DFT results

1. LaYO3 (#156), [0001] axis strained uniaxially by +0.75%: PET-OMAD-S+D3(BJ) (machine-learned potential) (remark: without LO-TO splitting) highest Γ-point phonon frequency 467 cm⁻¹
2. VMnAg5 (Cm): DFT (PBEsol) (remark: not the ground state) atomic volume 16 A^3/atom
3. Tl2AlGaSe2Te2, sheet: DFT (PBE) harmonic mean of the directional hole effective masses 0.234 m_e
4. LaNbO4 (#115): SevenNet-l3i5 (machine-learned potential) atomic volume 13 A^3/atom [observed: LaNbO4 (C2/c): volume = 13.85 Å³/atom (diffraction)]
5. NaO (#71), ε_biax = -3.6% in the (010) plane, all other strains zero: r2SCAN+D3(BJ) calculated minimum direct band gap 2.868 eV
6. CsCl-type MnHg (#221): DFT (PBE) atomic volume 18 A^3/atom [observed: volume = 18.38 Å³/atom (diffraction)]
7. CdAgCu (#74): DFT (r2SCAN) (remark: doubtful: it includes the strain energy of another functional's geometry) ΔEf 0.1 eV atom⁻¹
8. MnPt2Ni9 (#123): DFT (PBEsol) magnetic moment per atom 0.8 μ_B/atom